Calculated properties

BN (F-43m), ε_[001] = +1.2%, uniaxial; HSE06 hybrid DFT (remark: without LO-TO splitting); highest-frequency Γ mode without LO–TO splitting 1075 cm⁻¹; vs measured: unstrained BN (zinc blende, F-43m): highest zone-centre phonon 1055 cm⁻¹ (UV Raman)
CsZnBiF<sub>6</sub> (P312); HISS (remark: without LO-TO splitting); highest-frequency Γ mode without LO–TO splitting 450 cm⁻¹
LaPdAs (I4<sub>1</sub>md); SevenNet-l3i5 (machine-learned potential) (remark: without LO-TO splitting); highest-frequency Γ mode without LO–TO splitting 176 cm⁻¹
In3GaAl2As6 (P3m1); MACE-MPA-0 (machine-learned potential) (remark: without LO-TO splitting); highest-frequency Γ mode without LO–TO splitting 337 cm⁻¹
Sc<sub>2</sub>TiPtN (P4/mmm); DFT (PBEsol) (remark: without LO-TO splitting); highest-frequency Γ mode without LO–TO splitting 599 cm⁻¹
LiIBr2 (P63/mmc), +2% uniaxial strain along [1-100]; r2SCAN meta-GGA (remark: without LO-TO splitting); highest-frequency Γ mode without LO–TO splitting 254 cm⁻¹
stannite Cu<sub>2</sub>HgSnSe<sub>4</sub>, shear strain of +3% between the [001] and [110] directions; PET-MAD-S 1.6+D3(BJ) (machine-learned potential) (remark: without LO-TO splitting); highest-frequency Γ mode without LO–TO splitting 226 cm⁻¹
InGa<sub>2</sub>NAs<sub>2</sub> (Imm2); r2SCAN meta-GGA (remark: without LO-TO splitting); highest-frequency Γ mode without LO–TO splitting 443 cm⁻¹
CdIn<sub>2</sub>Se<sub>4</sub> (I-42m); r2SCAN meta-GGA (remark: without LO-TO splitting); highest-frequency Γ mode without LO–TO splitting 213 cm⁻¹
Cu<sub>2</sub>Se (P4<sub>3</sub>2<sub>1</sub>2); DFT (PBEsol) (remark: without LO-TO splitting); highest-frequency Γ mode without LO–TO splitting 251 cm⁻¹
CeCuGe (P6<sub>3</sub>/mmc), (0001) in-plane biaxial strain of +1.6%, no out-of-plane cell relaxation; DFT (PBEsol) (remark: without LO-TO splitting); highest-frequency Γ mode without LO–TO splitting 217 cm⁻¹
rhombohedral SrCdO₂ (R3̄m, #166); DFT (PBEsol) (remark: without LO-TO splitting); highest-frequency Γ mode without LO–TO splitting 428 cm⁻¹
fluorite-type FeSi<sub>2</sub>, (001) in-plane biaxial strain of +1.2%; DFT-LDA (remark: without LO-TO splitting); highest-frequency Γ mode without LO–TO splitting 334 cm⁻¹
4H-SiC (P6<sub>3</sub>mc); r2SCAN meta-GGA (remark: without LO-TO splitting); highest-frequency Γ mode without LO–TO splitting 929 cm⁻¹; vs measured: SiC (3-layer polytype, F-43m): highest zone-centre phonon 795 cm⁻¹ (Raman)
Ba2SrCaS4 (Cmmm); DFT (PBEsol) (remark: without LO-TO splitting); highest-frequency Γ mode without LO–TO splitting 262 cm⁻¹
SiCl4 (I-42m); rev-vdW-DF2 (remark: without LO-TO splitting); highest-frequency Γ mode without LO–TO splitting 574 cm⁻¹